Simulation summary

TiO2 (anatase), (110)-oriented surface, 6.7-Å-thick slab / GGA-PBE / ionization energy: 6.5 eV [measured: TiO2 (anatase, I41/amd): ionisation energy 7.3 eV (valence band maximum relative to vacuum)]
BiBr3 (C2/m, monoclinic), two-dimensional (2D) nanosheet, 2L / HSE06@PBE / ionization energy: 7.6 eV
ordered Hf0.5Zr0.5S2, two-dimensional (2D) nanosheet / HSE / ionization energy: 6.9 eV
Mg5ZnO6(100) (C2/m, monoclinic), 4.5-Å-thick slab / GGA-PBE / ionization energy: 3.9 eV
cotunnite HfO2(001), 6.5-Å-thick slab / GGA-PBE / ionization energy: 7.4 eV
CdAsO3, two-dimensional (2D) nanosheet / GGA-PBE / ionization energy: 7.3 eV
δ-GaSe, two-dimensional (2D) nanosheet, number of layers: 1 / r2SCAN+D3(BJ) / ionization energy: 6.1 eV [measured: GaSe (P-6m2): ionisation energy 5.4 eV (ultraviolet photoemission in ultrahigh vacuum)]
CdZnSSe(11-20) (P3m1, trigonal), 8.1-Å-thick slab / PBE0@PBE / ionization energy: 7.1 eV
ordered Ge0.5Sn0.5O2(100) (Cmmm, orthorhombic), 6.5-Å-thick slab / GGA-PBE / ionization energy: 8.1 eV
orthorhombic MgSiN2(100) (Pna2_1, orthorhombic), 7.9-Å-thick slab / AM05 / ionization energy: 4.6 eV
ordered Hg0.8Zn0.2S(11-20) (R3m, rhombohedral), 4.2-Å-thick slab / LDA / ionization energy: 5.9 eV
WSSe (P-3m1, trigonal), two-dimensional (2D) nanosheet, 3L / LDA (remark: doubtful) / ionization energy: 5.4 eV
AlN(110) (F-43m, cubic), 18.6-Å-thick slab / HSE / ionization energy: 6.4 eV [measured: AlN (P63mc): ionisation energy 9.5 eV (air-exposed epitaxial film, unchanged after sputter and anneal, synchrotron ARUPS)]
Ta2O5(010) (Cmmm, orthorhombic), 19.7-Å-thick slab / WC / ionization energy: 5.7 eV
Ge2NI (Pmn21), sheet, 1 layer / GGA-PBE / ionization energy: 5.0 eV
tetragonal gamma-LiAlO2(001), 7.8-Å-thick slab / revTPSS / ionization energy: 6.3 eV
double perovskite Ba2YNbO6(110), 8.9-Å-thick slab / GGA-PBEsol / ionization energy: 5.4 eV
BN (F-43m), (110) surface, 5.1 Å film / PBE0@PBE / ionization energy: 7.8 eV
wurtzite CdTe(10-10) (P6_3mc, hexagonal), 12.1-Å-thick slab / HSE06@PBE / ionization energy: 5.7 eV [measured: CdTe (phase not stated): ionisation energy 5.78 eV (p-type, quoted as hole affinity)]
InGaSe2 (P63mc), sheet, 3 layers / LDA (remark: doubtful) / ionization energy: 5.9 eV
SiO2 (Cc), (010) surface, 4.4 Å film / LDA / ionization energy: 8.7 eV [measured: SiO2 (amorphous): ionisation energy 9.4 eV]
HfSSe (C2/m, monoclinic), two-dimensional (2D) nanosheet, number of layers: 1 / HSE06@PBE / ionization energy: 6.3 eV
InGaAlAs3(11-20) (P3m1, trigonal), 8.3-Å-thick slab / HSE06@PBE / ionization energy: 5.5 eV
Mo3S4Te2, neutral sulfur vacancy (V_{S}) (site 3 of 4) in a sheet, 27 atoms/cell / GGA-PBEsol (remark: doubtful) / ionization energy: 4.5 eV
3R-MoSSe, two-dimensional (2D) nanosheet, 2L / LDA (remark: doubtful) / ionization energy: 5.8 eV
Ba2ZrS4(100) (I4/mmm, tetragonal), 7.4-Å-thick slab / GGA-PBEsol / ionization energy: 4.3 eV
Y2O3 (Pbcn), (010) surface, 5.8 Å film / LDA / ionization energy: 5.5 eV
In3PAsSb(100) (Imm2, orthorhombic), 4.3-Å-thick slab / HSE / ionization energy: 5.1 eV
beta-Ga2O3(100) (C2/m, monoclinic), 17.9-Å-thick slab / GGA-PBEsol / ionization energy: 7.1 eV
GeSiO4 (Pmn21), (100) surface, 4.2 Å film / HSE06@PBE / ionization energy: 8.6 eV
ZrSn2S6 (C2/m, monoclinic), two-dimensional (2D) nanosheet, 2L / LDA / ionization energy: 6.8 eV
B1 MgTe(001), 11.9-Å-thick slab / PBE+D3 / ionization energy: 5.0 eV